Simulation summary

r2SCAN+rVV10 run on YNi4PSe4 (No. 166) finished: volume = 19 Å³ per atom
r2SCAN meta-GGA run on TiMn2C (No. 129) finished: volume = 12 Å³ per atom
r2SCAN+U run on montroseite vanadium oxyhydroxide finished: volume = 9 Å³ per atom
r2SCAN meta-GGA run on CuMg2GaS4 (No. 121) finished: volume = 21 Å³ per atom
optB86b-vdW run on Zn2InAlS5 (No. 156) finished: volume = 20 Å³ per atom
r2SCAN meta-GGA run on ZrPt (Cmcm) finished: volume = 19 Å³ per atom [experimental value: ZrPt (Pm-3m): volume 18.13 Å³/atom (diffraction)]
r2SCAN+rVV10 run on Ag2PtMoTe6 (P3) finished: volume = 26 Å³ per atom
r2SCAN meta-GGA run on LiBa4LaIr2O12 (No. 166) finished: volume = 15 Å³ per atom
r2SCAN+rVV10 run on SbSe2 (No. 12), spin-restricted finished: volume = 28 Å³ per atom
r2SCAN meta-GGA run on Ga2SiO3 (No. 1) finished: volume = 15 Å³ per atom
r2SCAN+rVV10 run on BaMn2Sb2 (I4/mmm) finished: volume = 28 Å³ per atom
HSE06 hybrid DFT run on Cs4MnFe3O8 (No. 81) finished: volume = 18 Å³ per atom
r2SCAN meta-GGA run on CsBiOF4 (No. 51) finished: volume = 20 Å³ per atom
r2SCAN+rVV10 run on ZnAlPO (No. 1) finished: volume = 16 Å³ per atom
r2SCAN+rVV10 run on C4Sb (No. 12) finished: volume = 15 Å³ per atom
r2SCAN+rVV10 run on Ca2Bi2(PO4)3Cl (No. 1) finished: volume = 14 Å³ per atom
r2SCAN+rVV10 run on SnSiTe3 (No. 162) finished: volume = 31 Å³ per atom
r2SCAN meta-GGA run on Mn3Al10 (P63/mmc) finished: volume = 15 Å³ per atom
r2SCAN meta-GGA run on LaRhB (No. 12) finished: volume = 17 Å³ per atom
r2SCAN+U run on Ni2Sc2O5 (No. 2) finished: volume = 10 Å³ per atom
r2SCAN meta-GGA run on Li4AgNiO3 (No. 123) finished: volume = 10 Å³ per atom
r2SCAN meta-GGA run on Ta3Mo3C (No. 99), spin-restricted finished: volume = 15 Å³ per atom
r2SCAN meta-GGA run on lithium osmate (LiOsO3) (No. 148) finished: volume = 11 Å³ per atom
r2SCAN meta-GGA run on Ti6Mo2Mn11 (P-6m2) finished: volume = 14 Å³ per atom
r2SCAN+rVV10 run on La2GaSb3 (No. 62), spin-restricted finished: volume = 30 Å³ per atom
r2SCAN+U run on CaNiO2 (No. 59) finished: volume = 12 Å³ per atom
r2SCAN meta-GGA run on PdRuMoO6 (P-1) finished: volume = 12 Å³ per atom
r2SCAN meta-GGA run on beryllium oxide (BeO) (No. 62) finished: volume = 8 Å³ per atom [experimental value: BeO (P63mc): volume 6.90 Å³/atom (diffraction)]
r2SCAN meta-GGA run on Zn2HfO4 (Cc) finished: volume = 12 Å³ per atom
r2SCAN meta-GGA run on CuIrO3 (No. 4) finished: volume = 10 Å³ per atom
r2SCAN meta-GGA run on ZrMo2O5 (No. 1) finished: volume = 12 Å³ per atom
r2SCAN meta-GGA run on SrSnN2 (No. 166) finished: volume = 14 Å³ per atom